Relaxed structures from a DFT study of vanadium (V, which isn't a vacancy) on B's site in BN (P63/mmc)

They can include metastable forms and reference structures, such as a clean host or a free molecule. Learned potentials proposed many of the starting structures, and made any amorphous part.

A periodic cell (B47N48V, charge -2, net moment 2 μB), relaxed in DD-RSH-CAM:
96
Lattice="3.7508 -6.4965 6.5286 -7.5016 0 6.5286 -5.001 -8.662 0" pbc="T T T"
N -3.634 -8.01 1.165
N -2.51 -5.781 1.544
N -3.758 -3.575 1.509
B -2.516 -2.88 1.509
N -2.535 -1.457 1.512
N -0.002 -1.436 1.543
B -1.27 -5.057 1.571
N -1.258 -3.607 1.568
B -0.008 -2.871 1.571
B -3.779 -5.014 1.655
B -1.298 -0.719 1.654
N -6.388 -8.028 1.956
N -4.995 -5.611 1.965
V -4.683 -7.402 2.673
B -3.752 -7.944 4.581
N -2.5 -11.559 4.945
B -7.497 -10.102 4.914
B -2.518 -10.107 4.937
N -8.754 -9.382 4.88
N -3.754 -9.411 4.947
N -1.255 -9.381 4.886
B -8.76 -7.935 4.894
B -6.265 -7.928 4.942
B -1.259 -7.926 4.919
N -7.521 -7.209 4.948
N -5.033 -7.199 4.935
N -2.479 -7.202 4.928
N 0.008 -7.214 4.924
B -7.513 -5.767 4.931
B -5.018 -5.769 4.944
B 0.004 -5.773 4.942
N 1.255 -5.055 4.931
N -3.752 -5.05 4.946
B -6.258 -3.604 4.905
B -3.75 -3.615 4.913
N -5.003 -2.887 4.886
N -2.5 -2.886 4.923
B -5.001 -1.444 4.868
B -3.749 -12.274 4.956
N -5.001 -11.558 4.976
B -4.986 -10.107 4.97
N -6.254 -9.383 4.95
B -2.492 -5.787 4.955
N -6.268 -5.039 4.958
N -1.243 -5.049 4.961
B -1.247 -3.611 4.955
B -11.213 -9.392 7.912
B -9.977 -7.251 7.91
N -9.974 -10.14 8.024
N -8.71 -7.951 8.025
N -7.492 -10.114 8.138
N -2.523 -10.07 8.137
B -8.738 -9.393 8.059
B -6.247 -9.387 8.15
B -3.761 -9.368 8.13
B -1.267 -9.368 8.083
N -6.245 -7.941 8.144
N -3.767 -7.926 8.131
N -1.275 -7.927 8.083
B -7.49 -7.221 8.102
B -5.007 -7.211 8.134
B -2.519 -7.211 8.101
B -0.023 -7.215 8.086
N -7.507 -5.774 8.115
N -5.014 -5.769 8.142
N -2.522 -5.77 8.129
N -0.043 -5.774 8.139
B -3.763 -5.054 8.141
B -1.27 -5.053 8.144
B -6.265 -5.047 8.127
N -6.256 -3.608 8.113
N -3.749 -3.617 8.146
B -4.996 -2.898 8.104
N -6.256 -12.271 8.179
B -7.498 -11.554 8.154
B -4.991 -11.555 8.217
N -5.005 -10.104 8.176
B -3.774 -13.741 8.319
N -3.758 -12.269 8.317
B -2.49 -11.515 8.32
B -7.506 -14.435 11.422
N -8.753 -13.716 11.402
N -6.257 -13.71 11.392
B -8.756 -12.275 11.44
B -6.261 -12.268 11.414
N -7.508 -11.546 11.413
N -5.012 -11.542 11.426
B -7.515 -10.099 11.416
B -5.009 -10.1 11.417
N -6.256 -9.38 11.41
N -3.756 -9.378 11.411
B -6.252 -7.935 11.43
B -3.751 -7.936 11.401
N -4.999 -7.217 11.412
N -2.5 -7.22 11.378
B -4.998 -5.773 11.435

A periodic cell (B47N48V, charge -3, net moment 5 μB), relaxed in DD-RSH-CAM with forces of up to 0.11 eV/Å left:
96
Lattice="3.7508 -6.4965 6.5286 -7.5016 0 6.5286 -5.001 -8.662 0" pbc="T T T"
N -2.506 -5.747 1.38
N -0.028 -1.454 1.384
B -3.772 -5.013 1.532
B -1.278 -5.048 1.485
N -3.762 -3.567 1.487
N -1.265 -3.601 1.514
B -2.52 -2.878 1.482
B -0.018 -2.867 1.489
N -2.544 -1.458 1.495
B -1.297 -0.724 1.537
N -6.349 -8.02 1.775
N -4.981 -5.652 1.774
V -4.522 -7.496 2.45
B -3.736 -7.952 4.657
N -5.017 -7.21 4.732
B -6.268 -7.935 4.802
B -7.51 -5.77 4.846
B -5.009 -5.766 4.783
N -6.257 -5.046 4.833
N -5.012 -11.547 4.921
B -7.517 -10.093 4.906
B -5.004 -10.102 4.899
B -2.512 -10.11 4.925
N -6.261 -9.381 4.881
N -3.757 -9.399 4.907
N -1.256 -9.383 4.905
B -1.253 -7.934 4.901
N -7.509 -7.211 4.863
N -2.488 -7.209 4.892
N 0.001 -7.212 4.918
B -2.499 -5.778 4.874
B 0.002 -5.769 4.923
N -3.752 -5.049 4.851
N -1.252 -5.045 4.898
B -6.259 -3.604 4.858
B -3.76 -3.608 4.864
B -1.259 -3.603 4.899
N -5.006 -2.887 4.872
N -2.509 -2.881 4.891
B -3.756 -12.268 4.954
N -2.511 -11.551 4.964
N -8.762 -9.376 4.962
B -8.775 -7.919 4.977
N 1.244 -5.046 4.957
B -5.026 -1.435 4.98
N -9.992 -7.203 5.1
N -6.257 -0.739 5.1
N -11.075 -8.044 7.22
B -11.244 -9.353 7.903
B -10.027 -7.243 7.905
N -9.989 -10.124 8.125
N -2.523 -10.075 8.124
B -8.754 -9.383 8.15
B -1.267 -9.368 8.084
N -8.731 -7.945 8.125
N -1.276 -7.926 8.11
B -7.51 -7.222 8.144
B -2.517 -7.21 8.147
B -0.023 -7.213 8.094
N -7.511 -5.771 8.098
N -0.041 -5.774 8.139
B -6.271 -5.044 8.131
N -6.26 -3.607 8.101
B -3.75 -13.75 8.234
N -6.255 -12.274 8.203
B -7.5 -11.552 8.208
B -4.987 -11.56 8.216
B -2.47 -11.536 8.225
N -7.497 -10.111 8.204
N -5.003 -10.104 8.191
B -6.251 -9.388 8.196
B -3.758 -9.369 8.153
N -6.25 -7.941 8.184
N -3.769 -7.925 8.161
B -5.013 -7.209 8.177
N -5.016 -5.767 8.172
N -2.524 -5.77 8.164
B -1.269 -5.057 8.175
B -3.764 -5.049 8.187
N -3.752 -3.612 8.197
B -5.004 -2.88 8.152
N -3.75 -12.273 8.251
N -5.004 -11.543 11.398
B -5.004 -10.104 11.404
N -6.255 -9.38 11.426
N -3.756 -9.383 11.4
B -6.255 -12.283 11.528
N -7.509 -11.548 11.522
B -7.509 -10.111 11.459
B -6.246 -7.931 11.466
B -3.739 -7.931 11.53
N -5.003 -7.213 11.524
B -8.762 -12.291 11.598
B -4.988 -5.758 11.597
N -8.771 -13.705 11.726
B -7.489 -14.443 12.159

A periodic cell (B47N48V, charge -4, net moment 4 μB), relaxed in DD-RSH-CAM with forces of up to 0.12 eV/Å left:
96
Lattice="3.7508 -6.4965 6.5286 -7.5016 0 6.5286 -5.001 -8.662 0" pbc="T T T"
B -3.741 -9.332 1.438
B -2.545 -7.256 1.45
N -2.501 -5.75 1.41
N -0.024 -1.46 1.387
B -1.275 -5.054 1.513
B -3.766 -5.013 1.53
N -3.758 -3.565 1.522
N -1.26 -3.605 1.542
B -2.514 -2.882 1.521
B -0.012 -2.868 1.503
N -2.543 -1.462 1.526
B -1.293 -0.73 1.504
N -6.362 -8.012 1.633
N -4.992 -5.64 1.698
V -4.588 -7.467 2.403
B -3.704 -7.971 4.368
N -5.021 -7.208 4.678
B -6.255 -7.929 4.761
B -5.009 -5.781 4.755
N -6.262 -5.044 4.832
N -3.752 -5.049 4.825
N -5.011 -11.551 4.941
B -7.51 -10.091 4.901
B -4.989 -10.098 4.89
B -2.525 -10.11 4.922
N -6.26 -9.381 4.853
N -3.754 -9.41 4.873
N -1.258 -9.382 4.902
B -1.261 -7.924 4.906
N -7.512 -7.208 4.858
N -2.478 -7.205 4.866
N 0.006 -7.209 4.949
B -7.512 -5.769 4.852
B -2.497 -5.792 4.871
B 0.003 -5.766 4.948
N -1.249 -5.045 4.924
B -6.261 -3.606 4.867
B -3.759 -3.613 4.859
B -1.255 -3.605 4.914
N -5.008 -2.887 4.876
N -2.509 -2.882 4.894
B -3.756 -12.27 4.974
N -2.509 -11.556 4.985
N -8.762 -9.376 4.962
B -8.774 -7.918 4.978
N 1.247 -5.048 4.983
B -5.025 -1.434 4.986
B -1.263 -12.294 5.086
N -9.993 -7.201 5.102
B 2.516 -5.756 5.093
N -6.256 -0.739 5.105
N -11.075 -8.041 7.222
N -9.982 -10.124 8.134
N -2.522 -10.067 8.123
B -3.758 -9.368 8.15
B -1.264 -9.366 8.104
N -8.729 -7.951 8.146
N -1.278 -7.925 8.138
B -0.023 -7.217 8.113
N -7.505 -5.776 8.116
N -0.046 -5.777 8.138
B -6.268 -5.046 8.142
N -6.254 -3.611 8.111
B -3.758 -13.744 8.168
N -6.253 -12.273 8.197
N -3.754 -12.27 8.207
B -7.497 -11.553 8.203
B -4.986 -11.559 8.198
B -2.477 -11.529 8.181
N -7.49 -10.115 8.202
N -5.002 -10.106 8.189
B -8.749 -9.387 8.162
B -6.247 -9.389 8.194
N -6.249 -7.944 8.188
N -3.768 -7.926 8.177
B -7.514 -7.228 8.154
B -5.013 -7.212 8.18
B -2.52 -7.209 8.16
N -5.011 -5.771 8.179
N -2.523 -5.769 8.178
B -1.27 -5.056 8.179
B -3.763 -5.048 8.193
N -3.748 -3.612 8.195
B -5.001 -2.875 8.153
N -5.01 -11.54 11.411
B -5.01 -10.101 11.424
N -6.26 -9.377 11.447
N -3.76 -9.382 11.42
B -6.26 -12.282 11.54
N -7.513 -11.545 11.537
B -7.519 -10.106 11.47
B -6.248 -7.928 11.491
N -5.003 -7.213 11.548
B -3.738 -7.93 11.55
N -8.766 -13.707 11.732
B -7.483 -14.445 12.188

A periodic cell (B47N48V, charge -2), relaxed in DD-RSH-CAM with forces of up to 0.19 eV/Å left:
96
Lattice="3.7508 -6.4965 6.5286 -7.5016 0 6.5286 -5.001 -8.662 0" pbc="T T T"
N -3.617 -8.018 1.316
B -3.709 -9.391 1.531
B -2.475 -7.251 1.532
B -3.77 -5.018 1.537
B -1.289 -0.723 1.537
N -2.503 -5.777 1.559
B -1.264 -5.059 1.648
B -0.001 -2.874 1.646
N 0.001 -1.442 1.558
N -1.25 -3.61 1.685
B -2.506 -2.884 1.745
N -3.749 -3.584 1.753
N -2.521 -1.459 1.751
B -3.761 -12.265 4.873
N -5.014 -11.541 4.88
N -2.518 -11.543 4.877
B -7.51 -10.1 4.916
B -5.006 -10.1 4.889
B -2.505 -10.114 4.898
N -8.755 -9.382 4.927
N -6.256 -9.38 4.907
N -3.755 -9.379 4.897
N -1.251 -9.386 4.92
B -8.758 -7.931 4.905
B -6.252 -7.938 4.895
B -3.75 -7.94 4.897
B -1.244 -7.944 4.92
N -7.496 -7.216 4.897
N -5 -7.219 4.903
N -2.498 -7.22 4.914
N 0.001 -7.217 4.924
B -7.495 -5.775 4.887
B -4.996 -5.779 4.9
B -2.5 -5.777 4.91
B 0.006 -5.767 4.908
N -6.243 -5.058 4.901
N -3.749 -5.053 4.915
N -1.256 -5.051 4.91
N 1.236 -5.041 4.88
B -6.249 -3.616 4.902
B -3.753 -3.609 4.918
B -1.256 -3.607 4.902
N -5.001 -2.893 4.922
N -2.505 -2.885 4.922
B -5.012 -1.443 4.92
V -1.243 -13.719 6.742
N -2.635 -14.514 7.816
N -1.251 -12.113 7.811
B -3.775 -13.746 8.048
B -2.486 -11.512 8.047
N -3.749 -12.272 8.067
N -6.249 -12.273 8.204
B -7.494 -11.558 8.221
B -4.985 -11.56 8.168
N -9.972 -10.135 8.229
N -7.484 -10.116 8.222
N -4.998 -10.108 8.206
N -2.517 -10.072 8.249
B -8.733 -9.395 8.228
B -6.24 -9.388 8.222
B -3.755 -9.37 8.24
N -8.712 -7.951 8.231
N -6.24 -7.942 8.225
N -3.758 -7.929 8.241
B -7.488 -7.222 8.227
B -5.001 -7.212 8.229
N -7.5 -5.775 8.202
N -5.006 -5.773 8.209
N -2.513 -5.774 8.229
N -0.036 -5.778 8.246
B -6.255 -5.051 8.211
B -3.754 -5.055 8.23
B -1.264 -5.056 8.239
N -6.25 -3.612 8.199
N -3.744 -3.618 8.214
B -4.99 -2.899 8.226
B -1.256 -9.372 8.271
N -1.265 -7.932 8.278
B -2.508 -7.212 8.256
B -0.012 -7.218 8.269
N -8.753 -13.715 11.161
N -6.236 -13.703 11.418
B -6.243 -12.268 11.405
N -7.484 -11.542 11.409
N -4.988 -11.548 11.405
B -7.496 -10.115 11.437
B -4.996 -10.109 11.42
N -6.245 -9.388 11.437
N -3.746 -9.396 11.418
B -3.749 -7.95 11.418
B -6.241 -7.941 11.441
N -4.998 -7.238 11.417
N -2.503 -7.238 11.428
B -7.523 -14.424 11.498
B -8.751 -12.294 11.47
B -4.981 -5.764 11.474

A periodic cell (B47N48V, charge -2), relaxed in DD-RSH-CAM with forces of up to 0.14 eV/Å left:
96
Lattice="3.7508 -6.4965 6.5286 -7.5016 0 6.5286 -5.001 -8.662 0" pbc="T T T"
N -3.62 -8.016 1.442
B -3.709 -9.397 1.588
B -2.469 -7.247 1.59
N -2.498 -5.775 1.595
B -3.764 -5.018 1.585
N 0.002 -1.447 1.594
B -1.286 -0.728 1.584
B -1.258 -5.057 1.653
N -3.748 -3.581 1.75
N -1.248 -3.611 1.683
B -2.504 -2.885 1.737
B 0 -2.879 1.652
N -2.523 -1.461 1.746
B -3.761 -12.265 4.856
N -5.014 -11.541 4.876
N -2.518 -11.54 4.854
B -7.511 -10.099 4.907
B -5.007 -10.1 4.884
B -2.506 -10.113 4.881
N -8.755 -9.382 4.911
N -6.256 -9.38 4.901
N -3.756 -9.379 4.89
N -1.25 -9.385 4.902
B -8.757 -7.929 4.884
B -6.252 -7.937 4.887
B -3.751 -7.939 4.889
B -1.244 -7.944 4.906
N -7.496 -7.216 4.888
N -5 -7.219 4.902
N -2.499 -7.219 4.907
N 0.001 -7.218 4.906
B -7.495 -5.775 4.88
B -4.997 -5.779 4.894
B -2.5 -5.777 4.904
B 0.004 -5.767 4.89
N -6.243 -5.058 4.896
N -3.749 -5.054 4.91
N -1.256 -5.05 4.903
N 1.233 -5.042 4.857
B -6.248 -3.616 4.893
B -3.754 -3.61 4.91
B -1.257 -3.606 4.897
N -5 -2.894 4.91
N -2.506 -2.884 4.916
B -5.013 -1.444 4.898
V -1.233 -13.724 6.87
N -2.632 -14.511 7.92
N -1.253 -12.118 7.916
B -3.78 -13.741 8.095
N -3.755 -12.269 8.1
B -2.493 -11.511 8.095
N -6.252 -12.273 8.196
B -7.495 -11.556 8.211
B -4.991 -11.556 8.17
N -9.97 -10.14 8.232
N -7.486 -10.115 8.21
N -5 -10.105 8.197
N -2.52 -10.068 8.248
B -8.734 -9.394 8.226
B -6.243 -9.387 8.207
B -3.758 -9.368 8.228
N -8.706 -7.951 8.234
N -6.239 -7.942 8.208
N -3.759 -7.928 8.222
B -7.484 -7.221 8.216
B -5.001 -7.212 8.213
B -2.508 -7.212 8.241
N -7.498 -5.776 8.194
N -5.005 -5.773 8.197
N -2.515 -5.775 8.218
N -0.042 -5.778 8.243
B -6.254 -5.051 8.202
B -3.755 -5.056 8.215
B -1.268 -5.055 8.231
N -6.249 -3.613 8.194
N -3.742 -3.62 8.204
B -4.989 -2.903 8.22
B -1.256 -9.371 8.262
N -1.265 -7.932 8.261
B -0.013 -7.218 8.26
N -8.758 -13.713 11.231
N -6.235 -13.703 11.389
B -8.75 -12.283 11.448
B -6.241 -12.268 11.381
N -7.483 -11.541 11.38
N -4.988 -11.548 11.395
B -7.494 -10.115 11.413
B -4.996 -10.109 11.408
N -6.245 -9.388 11.419
N -3.745 -9.396 11.407
B -3.748 -7.952 11.392
B -6.24 -7.943 11.417
N -4.999 -7.239 11.386
N -2.502 -7.239 11.397
B -4.99 -5.771 11.446
B -7.516 -14.428 11.494

A periodic cell (B47N48V, charge -2, net moment 4 μB), relaxed in DD-RSH-CAM with forces of up to 0.16 eV/Å left:
96
Lattice="3.7508 -6.4965 6.5286 -7.5016 0 6.5286 -5.001 -8.662 0" pbc="T T T"
N -3.635 -8.014 1.22
B -3.792 -5.022 1.445
B -3.722 -9.378 1.479
N -2.511 -5.781 1.473
N -3.753 -3.572 1.488
B -2.511 -2.876 1.539
B -1.274 -5.059 1.557
N -1.259 -3.61 1.583
B -0.011 -2.869 1.607
N -2.525 -1.452 1.574
N -0.005 -1.44 1.615
B -1.283 -0.703 1.731
N -6.371 -8.009 2.022
V -4.685 -7.188 2.722
B -3.757 -7.97 4.752
B -3.75 -12.277 4.943
N -2.502 -11.561 4.929
B -7.5 -10.102 4.92
B -2.511 -10.118 4.947
N -8.753 -9.381 4.896
N -1.255 -9.385 4.894
B -8.76 -7.935 4.906
B -6.27 -7.939 4.937
B -1.254 -7.936 4.903
N -7.516 -7.21 4.946
N -5.024 -7.204 4.947
N -2.488 -7.212 4.903
N 0.004 -7.218 4.905
B -7.511 -5.767 4.924
B -5.016 -5.766 4.937
B -2.494 -5.783 4.924
B 0.003 -5.776 4.924
N -1.247 -5.054 4.929
N 1.252 -5.057 4.921
N -6.267 -5.038 4.94
N -3.749 -5.049 4.917
B -6.257 -3.602 4.901
B -3.75 -3.61 4.901
B -1.25 -3.613 4.934
N -5.002 -2.885 4.889
N -2.5 -2.886 4.916
B -5.002 -1.441 4.885
N -5.004 -11.561 4.957
B -4.995 -10.116 4.977
N -6.253 -9.386 4.966
N -3.752 -9.42 4.993
B -9.98 -7.264 7.89
N -1.272 -12.148 8.001
N -8.704 -7.956 8.034
B -2.497 -11.521 8.109
N -9.978 -10.142 8.096
N -2.529 -10.063 8.108
B -8.744 -9.397 8.091
B -3.765 -9.366 8.14
B -1.265 -9.373 8.074
N -1.267 -7.932 8.109
B -7.487 -7.223 8.108
B -2.509 -7.216 8.131
B -0.014 -7.216 8.122
N -7.508 -5.777 8.121
N -2.521 -5.777 8.141
N -0.04 -5.777 8.145
B -1.268 -5.058 8.149
B -6.268 -5.047 8.143
N -6.259 -3.61 8.142
B -4.998 -2.901 8.144
N -6.259 -12.276 8.178
N -3.762 -12.271 8.23
B -7.5 -11.558 8.166
B -4.993 -11.56 8.191
N -7.494 -10.117 8.151
N -5.007 -10.106 8.169
B -6.249 -9.391 8.157
N -6.24 -7.944 8.154
N -3.763 -7.924 8.154
B -5.004 -7.212 8.155
N -5.017 -5.771 8.156
B -3.763 -5.058 8.158
N -3.749 -3.623 8.161
B -3.759 -13.746 8.305
N -8.754 -13.717 11.414
N -6.255 -13.71 11.41
B -6.259 -12.268 11.422
N -7.506 -11.547 11.418
N -5.009 -11.542 11.426
B -7.51 -10.103 11.421
B -5.006 -10.101 11.42
N -6.255 -9.38 11.412
N -3.756 -9.378 11.419
B -6.25 -7.937 11.43
B -3.75 -7.935 11.419
N -5 -7.217 11.424
N -2.5 -7.219 11.402
B -4.997 -5.773 11.443
B -7.507 -14.434 11.454
B -8.755 -12.278 11.458

A periodic cell (B47N48V, charge -3, net moment 1 μB), relaxed in DD-RSH-CAM:
96
Lattice="3.7508 -6.4965 6.5286 -7.5016 0 6.5286 -5.001 -8.662 0" pbc="T T T"
B -2.557 -7.277 1.447
N 0.009 -1.432 1.438
N -2.517 -5.759 1.457
B -1.282 -5.057 1.536
N -3.754 -3.558 1.527
B -2.512 -2.871 1.524
B -0.006 -2.872 1.544
N -2.531 -1.449 1.53
B -1.29 -0.711 1.536
B -3.762 -5.003 1.593
N -1.256 -3.598 1.562
N -6.351 -8.002 1.72
N -4.98 -5.632 1.841
V -4.6 -7.46 2.418
B -3.724 -7.956 4.366
N -5.03 -7.202 4.711
N -3.755 -9.408 4.834
B -6.262 -7.923 4.818
N -2.48 -7.205 4.839
B -5.015 -5.775 4.808
N -5.008 -11.551 4.945
B -7.508 -10.093 4.904
B -4.987 -10.1 4.888
B -2.522 -10.107 4.895
N -6.258 -9.378 4.861
N -1.256 -9.382 4.871
B -1.261 -7.925 4.879
N -7.516 -7.208 4.893
N 0.007 -7.211 4.932
B -7.513 -5.768 4.885
B -2.494 -5.793 4.877
B 0.004 -5.769 4.94
N -3.753 -5.053 4.852
N -6.263 -5.043 4.877
N -1.247 -5.046 4.929
B -6.258 -3.606 4.88
B -3.755 -3.615 4.871
B -1.252 -3.607 4.925
N -5.005 -2.89 4.877
N -2.506 -2.883 4.901
B -3.753 -12.269 4.966
N -2.506 -11.554 4.966
N -8.76 -9.379 4.961
B -8.774 -7.92 4.99
N 1.249 -5.049 4.966
B -5.02 -1.438 4.97
N -9.995 -7.203 5.103
N -6.255 -0.741 5.088
N -11.106 -8.051 7.213
B -11.203 -9.409 7.74
N -9.981 -10.135 8.023
N -2.519 -10.068 8.143
B -8.74 -9.386 8.094
B -1.263 -9.36 8.108
N -8.736 -7.959 8.102
N -1.275 -7.921 8.125
B -7.52 -7.229 8.137
B -2.52 -7.207 8.147
B -0.021 -7.21 8.114
N -7.515 -5.776 8.12
B -6.274 -5.053 8.143
N -6.258 -3.61 8.116
B -5 -2.895 8.126
B -3.763 -13.733 8.229
N -6.256 -12.271 8.199
B -7.499 -11.553 8.188
B -4.99 -11.554 8.215
N -7.493 -10.115 8.171
N -5.003 -10.104 8.189
B -6.249 -9.388 8.179
B -3.759 -9.367 8.152
N -6.256 -7.944 8.169
N -3.769 -7.925 8.165
B -5.017 -7.214 8.168
N -5.019 -5.771 8.172
N -2.525 -5.768 8.169
N -0.04 -5.771 8.156
B -3.767 -5.053 8.186
B -1.271 -5.053 8.181
N -3.752 -3.615 8.186
N -3.751 -12.265 8.26
B -2.477 -11.523 8.26
N -5.009 -11.541 11.425
B -5.009 -10.103 11.422
N -6.257 -9.378 11.436
N -3.757 -9.383 11.417
B -6.259 -12.282 11.539
N -7.51 -11.546 11.527
B -7.517 -10.107 11.453
B -6.247 -7.93 11.473
B -3.739 -7.933 11.517
N -4.999 -7.214 11.527
B -8.762 -12.29 11.589
B -4.987 -5.758 11.591
N -8.767 -13.707 11.704
B -7.494 -14.441 12.135

A periodic cell (B47N48V, charge -3, net moment 3 μB), relaxed in DD-RSH-CAM with forces of up to 0.12 eV/Å left:
96
Lattice="3.7508 -6.4965 6.5286 -7.5016 0 6.5286 -5.001 -8.662 0" pbc="T T T"
N 0.006 -1.426 1.437
B -2.546 -7.276 1.455
N -2.511 -5.77 1.48
N -3.752 -3.568 1.539
B -2.512 -2.877 1.53
B -0.006 -2.866 1.548
N -2.536 -1.455 1.517
B -1.3 -0.709 1.485
N -6.372 -7.995 1.579
B -1.278 -5.06 1.551
B -3.768 -5.017 1.585
N -1.254 -3.601 1.565
N -4.987 -5.651 1.779
V -4.657 -7.51 2.425
B -3.693 -7.95 4.4
N -5.023 -7.207 4.679
N -3.754 -9.405 4.833
B -6.261 -7.927 4.8
B -5.011 -5.775 4.785
N -3.754 -5.053 4.849
N -5.009 -11.548 4.937
B -7.512 -10.093 4.901
B -4.989 -10.097 4.88
B -2.52 -10.108 4.903
N -6.261 -9.379 4.852
N -1.255 -9.381 4.895
B -1.255 -7.925 4.915
N -7.514 -7.21 4.877
N -2.474 -7.202 4.894
N 0.009 -7.21 4.95
B -7.513 -5.77 4.869
B -2.493 -5.788 4.897
B 0.004 -5.767 4.95
N -6.262 -5.047 4.859
N -1.247 -5.043 4.938
B -6.26 -3.607 4.875
B -3.759 -3.614 4.87
B -1.255 -3.604 4.924
N -5.008 -2.889 4.878
N -2.51 -2.882 4.902
B -3.755 -12.268 4.964
N -2.508 -11.553 4.966
N -8.763 -9.378 4.962
B -8.775 -7.92 4.983
N 1.248 -5.047 4.966
B -5.024 -1.437 4.978
N -9.994 -7.202 5.105
N -6.257 -0.74 5.103
N -11.092 -8.043 7.225
B -11.198 -9.391 7.777
N -9.975 -10.13 8.051
N -2.518 -10.07 8.136
B -8.738 -9.385 8.112
B -1.261 -9.367 8.112
N -8.732 -7.954 8.123
N -1.275 -7.926 8.132
B -0.024 -7.212 8.102
N -7.509 -5.773 8.134
N -0.052 -5.772 8.132
N -6.256 -3.604 8.126
B -4.997 -2.89 8.139
B -3.775 -13.732 8.15
N -6.257 -12.268 8.194
N -3.757 -12.265 8.213
B -4.99 -11.552 8.198
B -7.498 -11.55 8.193
B -2.476 -11.531 8.215
N -7.49 -10.111 8.18
N -5.002 -10.1 8.188
B -6.246 -9.384 8.185
B -3.756 -9.367 8.152
N -6.251 -7.939 8.179
N -3.767 -7.924 8.173
B -7.513 -7.225 8.154
B -5.011 -7.211 8.178
B -2.518 -7.208 8.154
N -5.016 -5.767 8.18
N -2.526 -5.768 8.177
B -3.764 -5.05 8.194
B -1.276 -5.051 8.176
B -6.269 -5.048 8.153
N -3.75 -3.611 8.193
N -5.008 -11.542 11.421
B -5.009 -10.103 11.424
N -6.257 -9.38 11.445
N -3.758 -9.384 11.419
B -6.259 -12.282 11.537
N -7.51 -11.547 11.533
B -7.516 -10.108 11.466
B -6.246 -7.931 11.484
B -3.74 -7.932 11.525
N -5 -7.214 11.532
B -8.763 -12.29 11.598
B -4.987 -5.757 11.602
N -8.766 -13.706 11.713
B -7.491 -14.437 12.147

A periodic cell (B47N48V, charge -3, net moment 3 μB), relaxed in DD-RSH-CAM:
96
Lattice="3.7508 -6.4965 6.5286 -7.5016 0 6.5286 -5.001 -8.662 0" pbc="T T T"
V -4.686 -7.492 0.644
N -6.361 -7.999 1.627
B -3.771 -5.025 1.621
N -2.506 -5.766 1.737
B -1.275 -5.058 1.689
N -3.753 -3.573 1.726
N -1.251 -3.602 1.699
B -2.511 -2.88 1.743
B -0.003 -2.866 1.722
B -2.536 -7.27 1.763
N -2.532 -1.458 1.765
N 0.007 -1.436 1.822
B -1.289 -0.709 1.765
B -3.699 -9.37 1.968
N -3.623 -8.015 2.307
B -3.756 -7.938 4.742
B -8.758 -7.918 4.787
B -6.25 -7.93 4.824
N -7.492 -7.21 4.803
B -7.5 -5.772 4.801
B -5.005 -5.781 4.841
N -6.25 -5.052 4.837
B -6.253 -3.611 4.829
N -5.002 -2.896 4.841
B -5.021 -1.441 4.837
B -3.763 -12.266 4.893
N -5.015 -11.545 4.907
N -2.517 -11.542 4.872
B -7.516 -10.094 4.872
B -5.01 -10.099 4.886
B -2.514 -10.103 4.886
N -8.757 -9.379 4.856
N -6.259 -9.379 4.871
N -3.76 -9.387 4.893
N -1.256 -9.383 4.886
B -1.257 -7.938 4.894
N -5.005 -7.213 4.857
N -2.499 -7.215 4.89
N -0.005 -7.216 4.906
B -2.507 -5.78 4.881
B -0.008 -5.771 4.902
N -3.754 -5.055 4.872
N -1.259 -5.05 4.91
N 1.231 -5.046 4.881
B -3.758 -3.613 4.863
B -1.261 -3.606 4.903
N -2.509 -2.885 4.892
N -1.237 -12.14 7.895
B -2.47 -11.533 8.048
B -3.762 -13.739 8.141
N -6.252 -12.27 8.128
N -3.753 -12.267 8.072
B -7.492 -11.553 8.139
B -4.984 -11.556 8.111
N -7.486 -10.113 8.133
N -5 -10.102 8.12
B -6.243 -9.385 8.121
N -6.248 -7.94 8.124
B -7.508 -7.224 8.136
B -5.007 -7.213 8.138
N -5.011 -5.771 8.143
N -3.745 -3.615 8.144
N -2.515 -10.072 8.177
B -8.738 -9.387 8.188
B -3.752 -9.37 8.154
B -1.258 -9.367 8.21
N -8.726 -7.954 8.155
N -3.763 -7.927 8.157
N -1.271 -7.926 8.201
B -2.514 -7.207 8.182
B -0.018 -7.213 8.231
N -7.504 -5.774 8.168
N -2.521 -5.769 8.152
N -0.043 -5.775 8.19
B -3.759 -5.052 8.152
B -1.268 -5.054 8.176
B -6.264 -5.048 8.168
N -6.252 -3.608 8.203
B -4.993 -2.891 8.198
N -9.972 -10.134 8.268
N -6.22 -13.695 11.272
B -6.242 -12.285 11.305
N -4.995 -11.54 11.313
N -3.753 -9.389 11.348
N -8.775 -13.701 11.441
B -8.764 -12.273 11.418
N -7.504 -11.547 11.361
B -7.506 -10.113 11.391
B -5 -10.105 11.35
N -6.255 -9.381 11.383
B -6.247 -7.935 11.413
B -3.731 -7.935 11.36
N -5.005 -7.218 11.405
N -2.501 -7.243 11.366
B -5.002 -5.759 11.431
B -7.446 -14.43 11.791
